compound; space group; system; method; remark; result; experiment
ordered Cd0.5Hg0.5S; #156; -3.6% biaxial strain in the (10-10) plane, other dimensions held; Stillinger-Weber (force field); without LO-TO splitting; highest phonon wavenumber at q = 0 (without LO–TO splitting) 395 cm-1; -
Li1 Pt1 Si1; #216; -; r²SCAN; -; V/N 15 Å3/atom; -
C1 Hf1 N1 Nb1; #10; -; RPBE; doubtful: it includes the strain energy of another functional's geometry; energy relative to the R3m ordering 7.936 meV per atom; -
Co1 Ni2 Pd1; #65; on the lattice of CoNi2Cu; GGA-PBE; -; "nearest-neighbor distance averaged over all atoms 2.498 Å; ⟨dNN⟩ (Pd site, 12-fold coordination) 2.507 Å"; -
α-silicon nitride; -; +0.5% biaxial strain in the (11-20) plane; GFN1-xTB (tight binding); -; computed Eg^dir 4.790 eV; unstrained Si3N4 (P31c): optical gap 5.6 eV (powder, diffuse reflectance edge)
Al3PAs2; P3m1; on the lattice of Ga3PAs2; GGA-PBEsol; -; bulk modulus K 81 GPa; -
Al1 Ga2 P3; #119; +2% biaxial strain in the (001) plane; GGA-PBEsol; -; V/N 21 Å3/atom; -
Al2 As3 Ga1; #156; -; GGA-PBE; without LO-TO splitting; highest phonon wavenumber at q = 0 (without LO–TO splitting) 360 cm-1; -
Ag2TaNbO6; R-3; -; SevenNet-l3i5 (machine-learned potential); -; "G_VRH 60.23 GPa; E_Hill 161.3 GPa; elastic stiffness constant C11 254.9 GPa; elastic stiffness constant C12 113.7 GPa; elastic stiffness constant C13 133.0 GPa; elastic stiffness constant C33 237.9 GPa"; -
iron selenide; #194; -1.5% uniaxial strain along [1-100]; LDA; -; magnetization M 0.8 Bohr magnetons per atom; -
Au1 O2 Sc1; #166; -; PW91; -; V/N 14 Å3/atom; -
Bi2Pd; I4/mmm; -; r2SCAN+rVV10; -; "density of states within about 0.2 eV of the Fermi energy 0.417 states/eV per atom; average vF 8.827 10⁵ m/s; G_VRH 16.45 GPa; E_Hill 45.24 GPa; elastic stiffness constant C11 96.52 GPa; elastic stiffness constant C12 59.79 GPa"; -
Fe3Co3Pd2Ni4; Cm; +3.6% uniaxial strain along [100]; GGA-PBEsol; -; "maximum first-shell Ni–neighbour separation r_max 2.651 Å; mean strain normal to the load axis -1.044 %"; -
ZrNbCN; P4mm; -3% uniaxial strain along [001]; MACE-MPA-0 (machine-learned potential); -; V/N 12 Å3/atom; -
In3GaAs4; Amm2; at 2 GPa; GGA-PBE; -; computed bandgap energy 0.0 eV; In3GaAs4 (alloy, F-43m) at ambient pressure: band gap 0.57 eV (13 K, photoluminescence)
In6AlGaS8; Amm2; -1.2% biaxial strain in the (010) plane; r²SCAN; -; "maximum first-shell Ga–neighbour separation r_max 2.296 Å; strain component in the direction normal to (010) 1.430 %"; -
Al1 N3 Sc1 Y1; #8; +2% uniaxial strain along [010]; LDA; doubtful: the gap is so narrow that the bands may be inverted; effective mass of electrons 0.28 mₑ; -
TaWC2; R-3m; -1.5% biaxial strain in the (10-10) plane; GGA-PBE; -; strain component in the direction normal to (10-10) 1.186 %; -
Al1 Ga2 N2 Sb1; #156; -; r2SCAN+rVV10; -; density of states within about 0.2 eV of the Fermi energy 0.177 states/eV per atom; -
Zn2Hg2S3Se; Pmm2; +1.6% uniaxial strain along [100]; Stillinger-Weber (force field); -; V/N 23 Å3/atom; -
Ca1 Na2 S4 Zr1; #7; -; GGA-PBEsol; -; "volumetric mass density 3.040 g/cm³; nearest-neighbor distance averaged over all atoms 2.598 Å; unit-cell parameter a 6.949 Å; lattice parameter b 7.658 Å; lattice parameter c 6.569 Å; conventional unit-cell parameter β 107.3 deg"; -
ordered Na0.5Li0.5NbO3; #146; +2.4% biaxial strain in the (0001) plane; GGA-PBEsol; -; strain component in the direction normal to (0001) -1.264 %; -
Mg2Zn3O5; Imm2; -; r²SCAN; -; hole effective mass mh* harmonically averaged over directions 1.242 mₑ; -
ordered InGa0.5Al0.5O3; #146; +3% biaxial strain in the (0001) plane, other dimensions held; GGA-PBEsol; -; "nearest-neighbor distance averaged over all atoms 2.010 Å; shortest Ga nearest-neighbour distance 2.003 Å; maximum first-shell Ga–neighbour separation r_max 2.111 Å"; -